Within HSE06, W2P (space group No. 140) is found to have a volume of 14 Å³/atom.
LaSc2Zn (space group No. 123) was studied in PBEsol, where its calculated band gap equals 0.0 eV.
Ruddlesden-Popper distrontium titanate (space group No. 139) (+1.5% biaxial strain in the (110) plane, other dimensions held) was studied in PET-OMAD-S (machine-learned potential) (remark: without LO-TO splitting), where its highest zone-center phonon equals 518 cm-1. Measurements on unstrained Sr2TiO4 (I4/mmm) find a highest zone-centre phonon of 578 cm⁻¹ (powder, Raman).
Within rigid-ion Morse (force field), Sr2SiGeO6 (space group No. 225) is found to have a volume of 11 Å³/atom.
Within r2SCAN, RhNi2Sn (space group No. 123) (remark: without LO-TO splitting) is found to have a highest zone-center phonon of 250 cm-1.
Within HSEsol, CaLaPdAu (space group No. 38) is found to have a calculated band gap of 0.0 eV.
Al2Ga2NAs3 (space group No. 25) was studied in GFN1-xTB (tight binding), where its volume equals 20 Å³/atom.
LiFeTi2O6 (space group No. 146) was studied in MACE-MPA-0 (machine-learned potential) (remark: not the ground state), where its bulk modulus equals 135 GPa.
Within vdW-DF3-opt2, Ag4SiGeSe6 (space group No. 8) (remark: doubtful: it includes the strain energy of another functional's geometry) is found to have a formation energy of -0.1 eV/atom.
HfAuGa (space group F-43m) (+2% biaxial strain in the (001) plane) was studied in HSE06, where its calculated band gap equals 0.7 eV.
ordered Mg0.5Hg0.5Se (space group No. 115) was studied in r2SCAN, where its lattice constant a equals 4.315 Å, its lattice constant c equals 5.980 Å, its density equals 5.709 g/cm³, its mean distance to the nearest neighbour equals 2.600 Å, its shortest distance from Se to its first shell of neighbours equals 2.573 Å and its longest distance from Se to its first shell of neighbours equals 2.679 Å.
Within LDA, TaAu (space group No. 67) is found to have a density of states within about 0.2 eV of the Fermi level of 0.720 states/eV per atom, a mean Fermi velocity of 4.868 10⁵ m/s, a Drude plasma energy (mean over directions) of 6.495 eV and a resistivity times mean free path, ρλ (mean over directions) of 8.090 10⁻¹⁶ Ω m².
CoCu7 (space group No. 225) was studied in AM05 (remark: not the ground state), where its density of states within about 0.2 eV of the Fermi level equals 0.753 states/eV per atom, its spin polarisation near the Fermi level equals -55.17 % and its largest spin moment on one atom equals 1.045 μB.
OsGa3 (space group P42/mnm) was studied in PET-OMAD-S (machine-learned potential), where its volume equals 18 Å³/atom.
Within GW (G0W0@r2SCAN), KZnSO4F (space group No. 15) is found to have a calculated band gap of 7.4 eV.
K2SrSnS4 (space group No. 121) was studied in r2SCAN+D3(BJ), where its static dielectric constant equals 9.